{"compound": "orthorhombic ordered Ge₀.₂Si₀.₈C", "space_group": "Imm2, No. 44", "method": "PET-MAD-S 1.6 (machine-learned potential)", "remark": "without LO-TO splitting", "highest-frequency Γ mode without LO–TO splitting [cm^-1]": 869}
{"compound": "InB2Sb2As", "space_group": "Imm2", "method": "PET-OMat-S (machine-learned potential)", "remark": "without LO-TO splitting", "highest-frequency Γ mode without LO–TO splitting [cm^-1]": 569}
{"compound": "dhcp Cu", "method": "DFT (PBEsol)", "remark": "without LO-TO splitting", "highest-frequency Γ mode without LO–TO splitting [cm^-1]": 258}
{"compound": "hexagonal InAlO₃", "space_group": "P6₃/mmc, No. 194", "system": "(101̄0)-plane biaxial strain: +2%", "method": "DFT (PBE)", "remark": "without LO-TO splitting", "highest-frequency Γ mode without LO–TO splitting [cm^-1]": 693}
{"compound": "orthorhombic tridymite (SiO₂)", "space_group": "C222₁, No. 20", "measured": "SiO2 (P42/mnm): highest zone-centre phonon = 966.2 cm⁻¹ (Raman)", "method": "DFT (r2SCAN)", "remark": "without LO-TO splitting", "highest-frequency Γ mode without LO–TO splitting [cm^-1]": 1259}
{"compound": "B2 RhAl", "space_group": "Pm3̄m, No. 221", "system": "at p = 12 GPa", "method": "DFT (PBE)", "remark": "without LO-TO splitting", "highest-frequency Γ mode without LO–TO splitting [cm^-1]": 316}
{"compound": "TaSTe", "system": "sheet", "method": "SevenNet-0 (machine-learned potential)", "remark": "without LO-TO splitting", "highest-frequency Γ mode without LO–TO splitting [cm^-1]": 259}
{"compound": "B2 TiRu", "space_group": "Pm3̄m, No. 221", "system": "uniaxial strain ∥ [001]: +3%", "method": "DFT (LDA)", "remark": "without LO-TO splitting", "highest-frequency Γ mode without LO–TO splitting [cm^-1]": 223}